[DFT-r2SCAN] InAl2P3 (space group P3m1): lattice constant a = 3.968 Å, lattice constant c = 9.738 Å
[DFT-PBEsol] ordered Sc0.25Ga0.25Al0.5N (space group Pmm2), Cd-on-Al substitution (site 3 of 4), 12.5% Cd: lattice constant a = 4.279 Å, lattice constant b = 4.291 Å, lattice constant c = 8.463 Å, mean distance from the doped site to its 6 nearest neighbours = 2.302 Å, change in volume per atom = 3.079 %
[DFT-PBEsol] palladium ditelluride (PdTe2) (space group C2/m): lattice constant a = 6.996 Å, lattice constant b = 4.042 Å, lattice constant c = 5.066 Å, density = 8.383 g/cm³, mean distance to the nearest neighbour = 2.696 Å, mean distance from Pd to its 6 nearest neighbours = 2.697 Å; vs lab value: PdTe2 (CdI2 type, P-3m1): density 8.29 g/cm³ (polycrystal)
[DFT-PBEsol] HfTaC2 (space group R-3m): lattice constant a = 3.190 Å, lattice constant c = 15.68 Å, density = 13.82 g/cm³, mean distance to the nearest neighbour = 2.244 Å, shortest distance between two atoms = 2.230 Å; vs lab value: Ta0.5Hf0.5C (alloy, rock salt, Fm-3m): density 13.6 g/cm³ (X-ray diffraction)
[DFT-PBEsol] VWN2 (space group Pmm2): lattice constant a = 2.745 Å, lattice constant b = 2.801 Å, lattice constant c = 4.824 Å
[DFT (LDA)] TaMoGeSi3 (space group P4mm), Zn substituting for Si (next to 1 Ge, 4 Mo, 4 Si and 1 Ta), 8.33% Zn: lattice constant a = 3.237 Å, lattice constant c = 8.091 Å, mean distance from the doped site to its 10 nearest neighbours = 2.651 Å, change in volume per atom = 0.581 %
[DFT-PBEsol] RuCoSi2Sb2 (space group R3m): lattice constant a = 4.160 Å, lattice constant c = 20.57 Å
[DFT-PBE] AgO4I (space group I-42m), under -1% of biaxial strain in the (001) plane (on the ordered crystal's own axes): lattice constant a = 5.168 Å, lattice constant c = 7.690 Å
[DFT-PBEsol] zinc metal (Zn), (10-10)-oriented slab, about 11 Å thick: lattice constant a = 2.586 Å, lattice constant b = 4.909 Å, mean distance to the nearest neighbour = 2.586 Å, height between the outermost atoms = 9.331 Å
[PBE+D3(BJ)] In3GaSe4 (space group P3m1), Al substituting for Ga, 1 in 4: lattice constant a = 3.959 Å, lattice constant c = 16.72 Å, mean distance from the doped site to its 4 nearest neighbours = 2.530 Å, change in volume per atom = 0.031 %
[DFT-PBEsol] InGa2P2As (space group P3m1): lattice constant a = 4.002 Å, lattice constant c = 9.809 Å
[DFT-PBEsol] Pd2GeSi (space group Pmn21), Sb substituting for Ge, under -3% of biaxial strain in the (010) plane (on the ordered crystal's own axes), 12.5% Sb: lattice constant a = 3.330 Å, lattice constant b = 6.042 Å, lattice constant c = 5.986 Å, mean distance from the doped site to its 8 nearest neighbours = 2.760 Å, change in volume per atom = 1.592 %
[DFT-PBEsol] orthorhombic tridymite (SiO2) (space group C2221): lattice constant a = 4.975 Å, lattice constant b = 8.842 Å, lattice constant c = 8.331 Å, density = 2.178 g/cm³, mean distance to the nearest neighbour = 1.624 Å, shortest distance between two atoms = 1.619 Å; vs lab value: a = 5.034, b = 8.755, c = 8.212 Å (diffraction, on the paper's own axes), density 2.26 g/cm³ (α-tridymite, natural mineral)
[DFT-PBE] ZrTiN2 (space group C2/m), Nb substituting for Zr, 25% Nb: lattice constant a = 10.33 Å, lattice constant b = 3.119 Å, lattice constant c = 5.425 Å, mean distance from the doped site to its 6 nearest neighbours = 2.226 Å, change in volume per atom = -1.773 %
[DFT-PBEsol] Ba2SnTiO6 (space group P4/mmm): lattice constant a = 4.068 Å, lattice constant c = 8.097 Å, density = 6.659 g/cm³, mean distance to the nearest neighbour = 2.166 Å, mean distance from Ti to its 6 nearest neighbours = 2.005 Å
[DFT-PBE] zinc-blende indium monoarsenide, Mg-on-In substitution, 25% Mg: lattice constant a = 6.135 Å, mean distance from the doped site to its 4 nearest neighbours = 2.625 Å, change in volume per atom = -1.853 %
[DFT-r2SCAN] dilithium metasilicate (Li2SiO3) (space group Cmc21), Cd-on-Li substitution, 1 in 12: lattice constant a = 9.509 Å, lattice constant b = 5.486 Å, lattice constant c = 4.740 Å, mean distance from the doped site to its 4 nearest neighbours = 2.355 Å, change in volume per atom = 5.669 %
[DFT-PBEsol] TiNbAlC (space group P-6m2), Sn-on-Al substitution (next to 6 Al and 6 Ti), 25% Sn: lattice constant a = 3.076 Å, lattice constant c = 13.80 Å, mean distance from the doped site to its 12 nearest neighbours = 2.994 Å, change in volume per atom = 1.649 %
[rev-vdW-DF2] 2H-tungsten(IV) sulfide (space group P63/mmc), Cr-on-W substitution, 12.5% Cr (remark: doubtful): lattice constant a = 3.157 Å, lattice constant c = 12.35 Å, mean distance from the doped site to its 6 nearest neighbours = 2.337 Å, change in volume per atom = -1.195 %
[DFT-r2SCAN] SnSi5 (space group P3m1): lattice constant a = 3.976 Å, lattice constant c = 9.780 Å
[rev-vdW-DF2] HfReS2Se2 (space group P-6m2), under +2.4% of biaxial strain in the (0001) plane (on the ordered crystal's own axes): lattice constant a = 3.525 Å, lattice constant c = 12.26 Å
[DFT-PBEsol] Ti4Nb2C3N3 (space group Pm), W-on-Ti substitution (site 4 of 4), 12.5% W: lattice constant a = 5.283 Å, lattice constant b = 3.047 Å, lattice constant c = 7.488 Å, mean distance from the doped site to its 6 nearest neighbours = 2.150 Å, change in volume per atom = 0.276 %
[DFT-PBE] marcasite iron ditelluride (space group Pnnm): lattice constant a = 5.259 Å, lattice constant b = 6.257 Å, lattice constant c = 3.894 Å, density = 8.061 g/cm³, mean distance to the nearest neighbour = 2.558 Å, shortest distance between two atoms = 2.558 Å; vs lab value: a = 5.26 Å (ε, oP6, on the paper's own axes), density 8.092 g/cm³ (frohbergite, 298 K, X-ray cell volume)
[DFT-r2SCAN] ordered AlP0.75As0.25 (space group R3m): lattice constant a = 3.906 Å, lattice constant c = 38.25 Å